| Crystal | Space group | System | Functional | Remark | Result | measured |
|---|---|---|---|---|---|---|
| Lu2Sn2O7 | Fd-3m | - | HSE | - | calculated widest gap near the Fermi level 4.379 eV; calculated gap between filled and empty levels 4.379 eV | - |
| copper zinc tin sulfide | I-42m, No. 121 | - | SCAN0 | - | calculated widest gap near the Fermi level 2.037 eV; calculated gap between filled and empty levels 2.037 eV | - |
| CuGaCl<sub>2</sub>I<sub>2</sub> | P1, No. 1 | Br<sub>Cl</sub> center (site 1 of 2), substituted fraction x = 1/12 | DD-r²SCANH | - | calculated widest gap near the Fermi level 4.933 eV; calculated gap between filled and empty levels 4.933 eV | - |
| GeSbF<sub>5</sub> | P1, No. 1 | Sn<sub>Sb</sub> center (site 2 of 2), substituted fraction x = 1/4 | RS-DDH | doubtful | calculated widest gap near the Fermi level 2.932 eV | - |
| ordered Hf<sub>0.75</sub>Ti<sub>0.25</sub>Se<sub>2</sub> | R-3m, No. 166 | - | HSE06+D3(BJ) | - | calculated widest gap near the Fermi level 0.696 eV; calculated gap between filled and empty levels 0.696 eV | - |
| Ge2O3 | - | neutral Ge vacancy (3-fold site) in a sheet, 30-atom cell | GGA-PBEsol | - | calculated widest gap near the Fermi level 3.349 eV; calculated gap between filled and empty levels 3.349 eV | - |
| In<sub>7</sub>GaSe<sub>6</sub>S<sub>2</sub> | P1, No. 1 | V<sub>In</sub> (q = 0) center (site 4 of 7), supercell of 32 atoms | r²SCAN+D3(BJ) | - | calculated widest gap near the Fermi level 0.965 eV; calculated gap between filled and empty levels 0.000 eV | - |
| Ca2ZnO3 | Cmc21 | - | GW (G0W0 from r²SCAN) | - | calculated widest gap near the Fermi level 4.165 eV; calculated gap between filled and empty levels 4.165 eV | - |
| MgCd<sub>2</sub>Zn<sub>4</sub>S<sub>7</sub> | Cm, No. 8 | V<sub>S</sub> (q = 0) center (site 3 of 7), supercell of 28 atoms | GGA-PBEsol | - | calculated widest gap near the Fermi level 1.583 eV; calculated gap between filled and empty levels 1.583 eV | - |
| HgC<sub>4</sub>N<sub>2</sub>H<sub>4</sub>Br<sub>2</sub> | C2/m, No. 12 | C<sub>N</sub> (q = 0) center, supercell of 26 atoms | HSE06+D3(BJ) | - | calculated widest gap near the Fermi level 1.751 eV; calculated gap between filled and empty levels 1.307 eV; net spin moment of the cell 1 μB; largest spin moment on one atom 0.317 μB | - |
| Cd<sub>11</sub>RuTe<sub>12</sub> | C2, No. 5 | - | HSE | - | calculated widest gap near the Fermi level 0.460 eV; calculated gap between filled and empty levels 0.460 eV; largest spin moment on one atom 1.500 μB | - |
| BaH<sub>2</sub>At | Cm, No. 8 | - | PBE0 | doubtful: it relaxed to a cell whose proportions differ from the given one's by over 8% | calculated widest gap near the Fermi level 4.726 eV; calculated gap between filled and empty levels 4.726 eV | - |
| Zn4P6N12S | I-43m | - | HSE | - | calculated widest gap near the Fermi level 5.846 eV; calculated gap between filled and empty levels 5.846 eV | - |
| Th3P4-type hafnium(IV) nitride | - | - | HSE | - | calculated widest gap near the Fermi level 1.946 eV; calculated gap between filled and empty levels 1.946 eV | band gap = 2.05 eV (soft X-ray absorption and emission spectroscopy) |
| Li<sub>7</sub>TaO<sub>6</sub> | R3, No. 146 | - | LDA | - | calculated widest gap near the Fermi level 4.390 eV; calculated gap between filled and empty levels 4.390 eV | - |
| germanium(IV) sulfide | I-42d, No. 122 | - | HSE | - | calculated widest gap near the Fermi level 3.731 eV; calculated gap between filled and empty levels 3.731 eV | GeS2 (amorphous): optical gap = 3.07 eV (298 K, Tauc gap) |